Calculated properties

When AgCuSn2 [P-3m1, No. 164] is calculated with GGA-PBEsol, the density of states N(E) averaged over approximately E_F ± 0.2 eV is 0.346 states/eV per atom and the mean magnitude of the group velocity on the Fermi surface is 10.59 10⁵ m/s.
We ran PET-MAD-S 1.6 (machine-learned potential) on Rb2Zn3GeAs4 [C222, No. 21] (biaxially strained by -1% in the (001) plane) and found that its volume per atom is 24.5 Å3/atom.
We ran r²SCAN on Mn3IrO [P-4m2, No. 115] and found that its magnetic moment per atom is 0.09 μ_B/atom.
When high-temperature hexagonal CsCuCl3 [P63/mmc, No. 194] is calculated with PET-OMat-S (machine-learned potential), the volume per atom is 27.9 Å3/atom. In the lab, CsCuCl3 (P6122) shows a volume of 26.94 Å³/atom (diffraction).
When ilmenite-type ZnGeO3 (pressurized to 1.5 GPa) is calculated with GGA-PBEsol, the relative volume variation is -0.791 %.
When LiCo6Bi4 [P-6m2] is calculated with GGA-PBEsol (remark: doubtful), the volume per atom is 17.1 Å3/atom.
We ran HSE06@PBE on NaBaHfBiO6 [F-43m, No. 216] and found that its calculated direct band gap is 2.836 eV.
When Mo2ReS6 [P3m1, No. 156] (pressurized to 2 GPa) is calculated with PBE+D3(BJ), the volume per atom is 16.5 Å3/atom.
When MgCu2SiO4 [P-3m1, No. 164] is calculated with GGA-PBE, the enthalpy of formation is -1.33 eV per atom.
When GeSiO4 [C2, No. 5] (ε_[001] = -4.5%, uniaxial) is calculated with HSE06@PBE, the calculated band gap is 6.22 eV.
When LiBaGaP2 [I-4m2] (+2% uniaxial strain along [001]) is calculated with MACE-MPA-0 (machine-learned potential), the strain energy is 1.866 meV/atom and the uniaxial tensile stress (negative in compression) is 1.399 GPa.
When orthorhombic SnS [Pnma, No. 62] is calculated with DFT-LDA, the calculated direct band gap is 0.850 eV. Measurements on it find a smallest direct gap of 1.3 eV (orthorhombic, approximate).
We ran DFT-LDA on Cu2GaAlS4 [I-4, No. 82] and found that its calculated band gap is 1.02 eV.
We ran HSE on CdSn5O6 [Pm, No. 6] and found that its calculated direct band gap is 2.151 eV.
When CdHgS2 [P4/mmm, No. 123] is calculated with r²SCAN, the density of states N(E) averaged over approximately E_F ± 0.2 eV is 0.212 states/eV per atom and the mean magnitude of the group velocity on the Fermi surface is 4.831 10⁵ m/s.
When Zr4Co7Ge6 [Im-3m, No. 229] is calculated with DFT-LDA, the enthalpy of formation is -0.73 eV per atom.